With r²SCAN+D3(BJ), we obtain for ordered PtS₀.₅Se₁.₅ (No. 8) a lattice constant a of 12.26 Å, a lattice constant b of 3.681 Å, a lattice constant c of 6.374 Å, a density of 8.907 g/cm³, a mean distance to the nearest neighbour of 2.456 Å and a β of the conventional cell of 121.3 °.
With DFT-r2SCAN, we obtain for PtGe2 (Pnnm) (+1.2% uniaxial strain along [001]) a lattice constant a of 5.744 Å, a lattice constant b of 6.216 Å, a lattice constant c of 2.992 Å, a density of 10.58 g/cm³, a mean distance to the nearest neighbour of 2.507 Å and a shortest distance from Ge to its first shell of neighbours of 2.501 Å. When PtGe2 (Pnnm) is measured, a = 5.779, b = 6.197, c = 2.914 Å (diffraction, on the paper's own axes).
With r²SCAN+D3(BJ), we obtain for HfTiSe4 (P2/m) (-1% biaxial strain in the (100) plane) a lattice constant a of 6.143 Å, a lattice constant b of 3.617 Å, a lattice constant c of 6.264 Å, a density of 6.471 g/cm³, a mean distance to the nearest neighbour of 2.578 Å and a shortest distance from Ti to its first shell of neighbours of 2.565 Å.
Calculations on Ca₂Pd₃Si (No. 166) (ε_biax = +1% in the (11-20) plane) with DFT-r2SCAN yield a lattice constant a of 5.633 Å, a lattice constant c of 12.16 Å, a density of 6.428 g/cm³, a mean distance to the nearest neighbour of 2.717 Å, a shortest distance from Ca to its first shell of neighbours of 2.964 Å and a longest distance from Ca to its first shell of neighbours of 3.383 Å.
Calculations on Sr2CaO3 (P-3m1) with DFT-r2SCAN yield a lattice constant a of 3.569 Å, a lattice constant c of 8.763 Å, a density of 4.523 g/cm³, a mean distance to the nearest neighbour of 2.511 Å, a shortest distance from Ca to its first shell of neighbours of 2.465 Å and a longest distance from Ca to its first shell of neighbours of 2.465 Å.
Calculations on ZrMoS₄ (No. 6) with r²SCAN+D3(BJ) yield a lattice constant a of 5.906 Å, a lattice constant b of 3.337 Å, a lattice constant c of 6.314 Å, a density of 4.418 g/cm³, a mean distance to the nearest neighbour of 2.448 Å and a mean distance from Zr to its 6 nearest neighbours of 2.550 Å.
Calculations on Lu₂PdAg (No. 123) with DFT-PBEsol yield a lattice constant a of 3.435 Å, a lattice constant c of 6.949 Å, a density of 11.43 g/cm³ and a mean distance to the nearest neighbour of 2.966 Å.
Calculations on YMoO3 (Pnma) (+2.4% uniaxial strain along [001]) with DFT-HSE06 (remark: not the ground state) yield a lattice constant a of 5.718 Å, a lattice constant b of 7.779 Å, a lattice constant c of 5.525 Å, a density of 6.293 g/cm³, a mean distance to the nearest neighbour of 2.135 Å and a shortest distance from Y to its first shell of neighbours of 2.236 Å.